First-principles data

Formula & Space group & Case & Functional & Remark & Result & experimental value \\
\hline
Hg$_2$Mo$_2$O$_7$ & #13 & Pt substitutional on Hg, substitution level 1/8 & r2SCAN+SOC & doubtful: it includes the strain energy of another functional's geometry & energy of substitution 1.43 eV & - \\
Heusler LiNi$_2$Ge & - & Zn substitutional on Ni, substitution level 1/16 & MACE-MPA-0 (machine-learned potential) & - & energy of substitution 0.69 eV & - \\
RbNa$_2$TaSe$_4$ & #121 & - & HSE & - & cell volume per atom 32.5 A^3/atom & - \\
Sc$_4$Pd$_2$AgIn & #166 & neutral H interstitial, 32-atom supercell, elemental reference states & r2SCAN+D3(BJ)-ATM+SOC & doubtful: it includes the strain energy of another functional's geometry & defect formation energy -0.26 eV & - \\
Sc$_4$CoCu$_3$ & #123 & Au substitutional on Cu (site 1 of 2), substitution level 1/12 & GGA-PBEsol & doubtful & net spin magnetic moment per cell 1.408 μB & - \\
Ni7GaP2 & I4/mmm & (100) surface, 5.4 Å film & WC & doubtful: it includes the strain energy of another functional's geometry & specific surface energy 2.19 J/m2 & - \\
Cu3Au-type TiPt$_3$ & - & Mg substitutional on Ti, substitution level 1/8 & HSE & doubtful & energy of substitution 0.09 eV & - \\
Ti2FePtSb2 & Fdd2 & Si substituting for Sb, 1 in 8 & mTASK & doubtful: the moment doesn't fit the electron count, so bands are partly filled on this k-mesh & net spin magnetic moment per cell 0.667 μB; maximum local spin moment 2.340 μB & - \\
V$_2$CoNi$_2$Si$_4$ & #156 & Zn substitutional on Ni (next to 2 Si and 6 V), substitution level 1/8 & GGA-PBEsol & - & lattice parameter a 3.673 angstrom; cell parameter along the c axis 10.28 angstrom; average of the 8 shortest interatomic distances from the doping site 2.639 angstrom; relative change in volume per atom 0.999 % & - \\
Hf$_3$ZrO$_2$ & #12 & - & GGA-PBEsol & - & longitudinal wave velocity of the polycrystalline aggregate 5.228 km/s; polycrystalline transverse sound velocity 3.060 km/s; elastic Debye temperature θ$_D$ 408.9 K & - \\
In$_3$Se$_2$S$_2$ & #12 & (010)-oriented surface, 9.6 Å thick film & r²SCAN & - & specific surface energy 0.39 J/m2 & - \\
Ga$_3$NPAs & #44 & (010)-oriented surface, 3.7 Å thick film & HSEsol & - & computed band-gap energy 1.35 eV & - \\
Pd$_2$Au$_5$Zn & #55 & - & GGA-PBEsol & - & N(E) within ~0.4 eV of E$_F$ 0.290 states/eV per atom & - \\
PdNi$_5$ & #187 & (11-20)-oriented surface, 7.6 Å thick film & N12 & - & N(E) within ~0.2 eV of E$_F$ 1.659 states/eV per atom; spin polarisation in the vicinity of the Fermi level -77.36 %; maximum local spin moment 0.751 μB & - \\
Mg$_2$Cd$_4$SSe$_5$ & #1 & - & r²SCAN & - & hole effective mass (harmonic mean over directions) 0.423 m_e; G$_{VRH}$ 16.04 GPa; modulus of elasticity (Hill average) 43.69 GPa; mixing energy relative to Cd$_6$SSe$_5$ and Mg$_6$SSe$_5$ in the P31m structure 2.716 meV atom⁻¹; ν$_{VRH}$ 0.362; longitudinal wave velocity of the polycrystalline aggregate 3.981 km/s & - \\
RuPd$_8$ & #139 & - & PET-OMat-S (machine-learned potential) & - & G$_{VRH}$ 53.95 GPa; modulus of elasticity (Hill average) 144.6 GPa; second-order elastic constant C$_{11}$ 246.7 GPa; second-order elastic constant C$_{12}$ 84.15 GPa; second-order elastic constant C$_{13}$ 126.8 GPa; second-order elastic constant C$_{33}$ 186.9 GPa & - \\
Al2CO & I-42d & (110) surface, 7.8 Å film & HSE & - & ⟨d$_{NN}$⟩ 1.861 angstrom; separation of the film's two opposite outermost atomic planes 6.544 angstrom; minimum nearest-neighbour distance 1.766 angstrom & - \\
Au$_9$Ag$_2$Sn & #123 & neutral antisite Sn on the Ag sublattice, 24-atom supercell, elemental reference states & GGA-PBEsol & doubtful & defect formation energy 0.00 eV & - \\
CuNi5Te8 & I-4m2 & neutral N interstitial, 28-atom cell & r²SCAN & - & largest displacement of a host atom 0.430 angstrom & - \\
HfPd5Cu2 & I4/mmm & - & PET-OMat-S (machine-learned potential) & - & minimum optical phonon frequency ω$_{min}$ at the Γ point (imaginary modes negative) 102.3 cm^-1 & - \\
MoVTe$_4$ & #8 & 2D form, 1 layer thick & mBEEF & doubtful & N(E) within ~0.2 eV of E$_F$ 0.411 states/eV per atom & - \\
MgSc2Ir & Fm-3m & Mn substituting for Sc, 1 in 16 & GGA-PBEsol & - & energy of substitution 1.43 eV & - \\
LaNiSi$_2$ & - & film, in (11-20) orientation,, roughly 8 angstroms thick, using the ordered phase's crystallographic axes, outermost lanthanum atoms replaced by yttrium & r²SCAN & - & N(E) within ~0.2 eV of E$_F$ 0.406 states/eV per atom & - \\
Hf$_2$Ta$_2$NbC$_5$ & #139 & (110)-oriented surface, 9.0 Å thick film & HISS & - & computed band-gap energy 0.00 eV & - \\
Mg$_4$SnTeSe$_4$ & #8 & - & vdW-DF2 & doubtful & hole effective mass (harmonic mean over directions) 1.210 m_e & - \\
Zr9Si15Ge2C22 & P3 & close pair & PBE0-1/3 & - & maximum local spin moment 0.000 μB & - \\
Ca$_3$Co$_2$O$_6$ & #167 & - & r²SCAN & - & maximum local spin moment 2.908 μB & ordered moment = 5.1 μB (rhombohedral, single crystal, for Co, single-crystal magnetization) \\
InAl$_3$P$_3$As & #1 & Sn substitutional on Al (site 2 of 3), substitution level 1/12 & HSE & doubtful: it includes the strain energy of another functional's geometry & energy of substitution 2.44 eV & - \\
Sr2Au2Sb & P4/mbm & - & HSEsol+SOC & - & computed band-gap energy 0.00 eV & - \\
GeSi$_2$ & #11 & (100)-oriented surface, 11.0 Å film with H-terminated surfaces & HISS & - & computed direct band gap 2.148 eV & - \\
La$_2$CrO$_6$ & #15 & (001)-oriented surface, 4.0 Å thick film & HSE & - & specific surface energy 0.66 J/m2 & - \\
Mo$_4$SSe$_5$Te$_2$ & #156 & neutral vacancy on the Mo sublattice (site 4 of 4), cell size N$_{atoms}$ = 36 & HSEsol & - & computed gap between the highest occupied and lowest unoccupied levels 0.000 eV & - \\